Task: estimate the r²SCAN result for Sr$_2$Pt$_4$AgAs$_3$ in P$\bar{4}$m2 (constrained to the Sr$_2$Pt$_4$AgSb$_3$ lattice) (remark: doubtful).
Answer: density of states within about 0.2 eV of the Fermi level 0.533 states/eV per atom

Q: What does DFT-LDA give for Mo₃ReS₆Te₂ in Imm2?
A: The density of states within about 0.4 eV of the Fermi level is 0.287 states/eV per atom.

Task: estimate the r²SCAN+D4 result for CH$_6$N$_4$O$_4$ in P2$_1$/c (under 4 GPa).
Answer: volume 7.6 Å³ per atom
Experimentally, CH6N4O4 (P21/c) at ambient pressure has a volume of 9.09 Å³/atom (296 K, diffraction).

Task: estimate the r²SCAN+D3(BJ)+SOC result for orthorhombic indium tungstate (-1.5% (001) biaxial strain).
Answer: calculated band gap 5.04 eV

Task: estimate the HSE06+D3(BJ) result for In$_3$Se$_4$ in R$\bar{3}$m (-3.6% uniaxial deformation along [1$\bar{1}$00], cell otherwise fixed).
Answer: density of states within about 0.2 eV of the Fermi level 0.146 states/eV per atom, energy relative to the unstrained cell 10.51 meV/atom and uniaxial stress, positive in tension -4.135 GPa

Q: What does PET-OMat-S (machine-learned potential) give for FeCo$_3$Pt in P2$_1$/m (+1.5% (001) biaxial strain)?
A: The volume is 12.3 Å³ per atom.

Q: What does HSE give for Sr$_3$MgZr$_4$O$_{12}$ in P$\bar{4}$2m?
A: The calculated band gap is 5.38 eV.

Task: estimate the r²SCAN result for Ti$_3$Sn in Pm$\bar{3}$m.
Answer: density 6.064 g/cm³, mean distance to the nearest neighbour 2.939 Å, lattice constant a 4.157 Å and mean distance from the Ti site to its 12 nearest neighbours 2.939 Å
When Ti3Sn (P63/mmc) is measured, the density is 6 g/cm³.

Task: estimate the LMBJ result for double perovskite strontium aluminum niobate (+1.5% (001) biaxial strain) (remark: doubtful).
Answer: hole mass (harmonic mean over directions) 1.351 m_e

Q: What does GGA-PBEsol give for Sr3V2O8 in R-3m (-1.5% uniaxial strain along [1-100]) (remark: doubtful)?
A: The mean electron mass is 1.98 electron masses.

Q: What does r²SCAN give for SRO in P2$_1$/m?
A: The calculated smallest direct gap is 0.809 eV.

Q: What does HSE12 give for TiSn$_3$SSe$_7$ in P3m1?
A: The calculated smallest direct gap is 1.303 eV.

Task: estimate the PET-OMat-S (machine-learned potential) result for NbMoRuCu in F$\bar{4}$3m.
Answer: volume 15.0 Å³ per atom

Task: estimate the G0W0+BSE result for rock salt potassium bromide in Fm$\bar{3}$m (+3% uniaxial deformation along [111], cell otherwise fixed).
Answer: binding energy of the lowest direct exciton 0.840 eV, energy of the lowest bright exciton 6.432 eV and refractive index at 589 nm with excitons 1.657
Measurements on unstrained KBr (Fm-3m) find an exciton binding energy of 0.7 eV and a refractive index of 1.52 (mid-IR optics).

Task: estimate the DFT-LDA result for NbWGe$_2$Si$_2$ in C2/m (-1.6% (001) biaxial strain).
Answer: density of states within about 0.2 eV of the Fermi level 0.272 states/eV per atom, energy relative to the unstrained cell 9.650 meV/atom and mean in-plane stress, positive in tension -6.849 GPa

Q: What does r²SCAN give for Nb$_4$Ru$_3$PtSi$_8$ in I$\bar{4}$2m?
A: The volume is 15.0 Å³ per atom.

Task: estimate the GGA-PBEsol result for ordered Hf$_{0.75}$Zr$_{0.25}$O$_2$ in P$\bar{4}$m2 (-2% (110) biaxial strain).
Answer: energy relative to the unstrained cell 13.64 meV/atom and mean in-plane stress, positive in tension -10.15 GPa

Q: What does r²SCAN+rVV10 give for Sr3NiO in Pm-3m?
A: The volume is 25.5 Å³ per atom.

Q: What does DFT-LDA give for CsHg$_2$AlTe$_4$ in I222 (remark: doubtful: it includes the strain energy of another functional's geometry)?
A: The energy of formation is -0.39 eV per atom.

Q: What does rMGGAC give for Ag$_2$IrBr$_6$ in Fm$\bar{3}$m?
A: The density of states within about 0.2 eV of the Fermi level is 0.782 states/eV per atom.

Q: What does r²SCAN give for niccolite (nickel arsenide) (+3% equibiaxial strain in (10$\bar{1}$0), other strain components zero)?
A: The density of states within about 0.2 eV of the Fermi level is 0.541 states/eV per atom, the mean Fermi velocity is 5.787 10⁵ m/s, the energy relative to the unstrained cell is 22.75 meV/atom and the mean in-plane stress, positive in tension is 8.185 GPa.

Task: estimate the DFT-LDA result for Zr$_6$CrAs$_2$ in P$\bar{6}$2m (under 20 GPa).
Answer: density of states within about 0.2 eV of the Fermi level 0.699 states/eV per atom

Task: estimate the HSE06+D3(BJ) result for Ti2SiPTe2 in P-4m2.
Answer: calculated band gap 0.00 eV

Q: What does SCAN give for perovskite thallium manganese fluoride?
A: The net moment is 0.00 μB per atom.

Q: What does GGA-PBEsol give for CsCrTe2 in R3m (at 0.5 GPa)?
A: The net moment is 0.75 μB per atom.

Q: What does r²SCAN give for FrTlMnF$_5$ in Pmmm?
A: The hole mass (harmonic mean over directions) is 2.691 m_e, the shear modulus (Hill average) is 11.93 GPa, the Young's modulus (Hill average) is 31.00 GPa, the largest spin moment on one atom is 3.410 μB, the Poisson's ratio (Hill average) is 0.299 and the longitudinal speed of sound in a polycrystal is 2.681 km/s.

Task: estimate the PET-OMAD-S (machine-learned potential) result for ordered Rb$_{1.5}$K$_{0.5}$ZnPb in Pm.
Answer: volume 38.9 Å³ per atom

Task: estimate the r²SCAN result for tetragonal perovskite strontium hafnate (+0.75% [110] uniaxial strain).
Answer: calculated smallest direct gap 4.665 eV
Measurements on SrHfO3 (Pnma) find a band gap of 6.1 eV (film, spectroscopic ellipsometry).

Q: What does DFT-LDA give for Rb₂MnH₄ in I4/mmm (remark: not the ground state)?
A: The density of states within about 0.2 eV of the Fermi level is 0.657 states/eV per atom, the spin polarisation near the Fermi level is -48.82 % and the largest spin moment on one atom is 3.512 μB.

Task: estimate the MACE-MPA-0 (machine-learned potential) result for WPd8 in I4/mmm (on the lattice of WRu8).
Answer: bulk modulus 275 GPa

Task: estimate the vdW-DF-cx result for Hf$_2$ZrSn$_2$Se$_{10}$ in P$\bar{3}$m1 (+2% equibiaxial strain in (0001), other strain components zero).
Answer: calculated band gap 0.57 eV

Task: estimate the r²SCAN result for Na$_2$Sc$_2$As$_2$O in I4/mmm (+3.6% [001] uniaxial strain).
Answer: density of states within about 0.2 eV of the Fermi level 0.058 states/eV per atom, energy relative to the unstrained cell 5.623 meV/atom and uniaxial stress, positive in tension 2.416 GPa